Calculated properties

According to TPSS, SrAg2ZrSn2 (R3m) has a density of states within about 0.2 eV of the Fermi level of 0.209 states/eV per atom.
At the r2SCAN level, RbCdBr3 (Pm-3m, no. 221) shows an electron effective mass of 0.19 electron masses.
According to r2SCAN, YInO3 (R32, no. 155) (remark: without LO-TO splitting) has a highest zone-center phonon of 593 cm⁻¹. Experiment gives YInO3 (P63cm) a highest zone-centre phonon of 611 cm⁻¹ (powder, 295 K, Raman).
According to PBEsol, Ti2Ag (I4/mmm, no. 139) (at the lattice parameters of Zr2Ag) has a mean Fermi velocity of 3.072 10⁵ m/s.
At the MACE-MPA-0+D3(BJ) (machine-learned potential) level, NaBaZrBiO6 (P4/nmm) shows a volume of 15 Å³ per atom.
According to PBEsol, Au2BiS3 (P21/c, no. 14) has a formation energy of -0.2 eV per atom.
According to GFN1-xTB (tight binding), C3Si2 (R3m, no. 160) has an electron effective mass of 0.62 electron masses.
At the PBEsol level, NiAs-type PtSn (P63/mmc, no. 194) (+2% [1-100] uniaxial strain) shows a mean transverse strain of -0.793 %.
According to PBE, t-ZrO2 (biaxial ε_∥ = +3.6%, (001) plane) has an energy relative to the unstrained cell of 45.06 meV/atom and a mean in-plane stress, positive in tension of 16.80 GPa.
According to r2SCAN, AgIn (C2/m, no. 12) (biaxial ε_∥ = -1.5%, (001) plane) (remark: without LO-TO splitting) has a highest zone-center phonon of 157 cm⁻¹.
According to PET-OMat-S (machine-learned potential), Fe3Ni2 (P4/mmm) (+1.5% biaxial strain in the (100) plane) has an energy relative to the unstrained cell of 6.089 meV/atom and a mean in-plane stress, positive in tension of 5.642 GPa.
At the PET-OMat-S (machine-learned potential) level, CdSbAlS4 (I-4) (at 3 GPa) shows a volume of 24 Å³ per atom.
At the LDA level, GaAlBN3 (P3m1, no. 156) (external pressure of 1.5 GPa) shows a theoretical band gap of 3.3 eV.
At the AM05 level, CrMnAs2 (P-3m1, no. 164) shows a magnetic moment of 1.3 μB per atom.
At the SevenNet-l3i5 (machine-learned potential) level, CdZn3O4 (Cm, no. 8) (biaxial ε_∥ = +0.75%, (001) plane) shows an energy relative to the unstrained cell of 0.675 meV/atom and a mean in-plane stress, positive in tension of 1.074 GPa.
At the r2SCAN level, Na4FeO3 (Cc, no. 9) shows a shortest distance from Fe to its first shell of neighbours of 1.859 Å and a longest distance from Fe to its first shell of neighbours of 1.883 Å.
According to PBE+U, MgNi3Si2O8 (P-3m1, no. 164) has a volume of 11 Å³ per atom.
According to MACE-MPA-0 (machine-learned potential), RePtNiGa (F-43m, no. 216) (remark: not the ground state) has a lowest optical phonon at the zone centre (negative if imaginary) of 88.18 cm⁻¹.
At the PBE level, W5Re12Mn12 (R3m, no. 160) shows a magnetic moment of 0.0 μB per atom.
According to PBEsol, Fe3Co2 (Fmmm, no. 69) (biaxial ε_∥ = +2%, (100) plane) has a volume of 11 Å³ per atom.
At the HSE06@PBE level, a two-dimensional (2D) nanosheet of CaSnO2 (-0.8% in-plane biaxial strain) shows an electron affinity of 1.8 eV.
According to PET-MAD-S 1.6 (machine-learned potential), In2GaP2Sb (P3m1, no. 156) has a volume of 27 Å³ per atom.
According to PBE, TaTiN2 (Imm2) has a bulk modulus of 291 GPa.
According to HSEsol, cubic perovskite KNiF3 (Pm-3m, no. 221) has a magnetic moment of 0.0 μB per atom.